Simulation summary

| compound | symmetry | system | measured | functional | remark | result |
|---|---|---|---|---|---|---|
| GaSrSiH | P3m1 | - | volume = 19.00 Å³/atom (diffraction) | GGA-PBE | - | cell volume per atom 19.0 Å3/atom |
| V2NdPbO5 | P4/mmm | - | - | GGA-PBEsol | - | formation energy -2.29 eV per atom |
| InSc4YN6 | Cm | - | - | PET-OMAD-S (machine-learned potential) | - | K0 187 GPa |
| NbTaPdS6 | - | freestanding sheet, biaxially strained in plane by +2% | - | SevenNet-0 (machine-learned potential) | - | E(ε) − E(0) 7.200 meV atom⁻¹; mean in-plane 2D stress (positive = tensile) 1.669 N/m |
| Co2SSe | P3m1 | - | - | rev-vdW-DF2 | - | a-axis lattice constant 3.522 Å; unit-cell edge length c 18.44 Å; density 5.758 g/cm3; average distance from each atom to its closest neighbor 2.177 Å |
| WTaSi2 | R-3m | - | - | r2SCAN meta-GGA | - | density 10.76 g/cm3; average distance from each atom to its closest neighbor 2.516 Å; a-axis lattice constant 3.594 Å; unit-cell edge length c 17.42 Å; mean bond length between the W site and its 6 nearest neighbours 2.499 Å |
| Fe4GeSi3 | R3 | +3% biaxial strain in the (0001) plane | - | AM05 | doubtful: it includes the strain energy of another functional's geometry | E(ε) − E(0) 51.75 meV atom⁻¹ |
| AgNiCo2 | R3m | - | - | GGA-PBE | doubtful: it includes the strain energy of another functional's geometry | formation energy 0.24 eV per atom |
| SnNbS4 | - | freestanding sheet | - | WC | - | density of states within about 0.2 eV of the Fermi energy 0.483 states/eV per atom |
| RbCs3ClI3 | R-3m | +1% (10-10) biaxial strain | - | GGA-PBEsol | - | cell volume per atom 42.8 Å3/atom |
| PbZr3O4F6 | Fm-3m | at 8 GPa | - | GGA-PBEsol | without LO-TO splitting | ω_max(Γ) 680 cm⁻¹ |
| BiSb3Se3Te3 | R3m | -0.75% (001) biaxial strain | - | r2SCAN+D3(BJ) | - | cell volume per atom 30.1 Å3/atom |
| SnCdS2 | P3m1 | - | - | LDA (VWN) | - | calculated band-gap energy 0.81 eV |
| CaKBr2I | Pmma | - | - | HSE06@PBE | - | calculated direct gap Eg,dir 4.226 eV |
| ZnSe | - | +2% (111) biaxial strain | - | GGA-PBE | - | E(ε) − E(0) 6.348 meV atom⁻¹; average in-plane normal stress (+ tensile, − compressive) 2.208 GPa |
| SnSiO4 | F-43m | under 1.5 GPa pressure | - | GW (G₀W₀@LDA) | - | calculated direct gap Eg,dir 6.308 eV |
| GeSb2S2Te2 | R3m | - | - | DFT-LDA | - | cell volume per atom 25.0 Å3/atom |
| MoNb2N3 | Immm | - | - | GGA-PBE | - | calculated band-gap energy 0.00 eV |
| spinel In2CdO4 | - | +1.5% [110] uniaxial strain | - | CHGNet 0.3.0 (machine-learned potential) | - | E(ε) − E(0) 0.925 meV atom⁻¹; applied uniaxial stress (σ > 0 for tension) 1.372 GPa |
| chalcopyrite AlCuS2 | - | -2% [001] uniaxial strain | - | DFT-LDA | - | E(ε) − E(0) 1.344 meV atom⁻¹; applied uniaxial stress (σ > 0 for tension) -1.194 GPa |
| MoTa | Pm-3m | constrained to the WMo lattice | - | GGA-PBE | - | average distance from each atom to its closest neighbor 2.748 Å; mean bond length between the Ta site and its 8 nearest neighbours 2.748 Å |
| wurtzite-derived ZnSiN2 | - | +1% [100] uniaxial strain | - | GGA-PBE | - | cell volume per atom 10.6 Å3/atom |
| FeDy2C4 | Ibam | - | - | GGA-PBE | - | a-axis lattice constant 7.461 Å; b 9.637 Å; unit-cell edge length c 5.034 Å |
| GaN | P63/mmc | - | GaN (F-43m): highest zone-centre phonon = 552 cm⁻¹ | GGA-PBE | without LO-TO splitting | ω_max(Γ) 641 cm⁻¹ |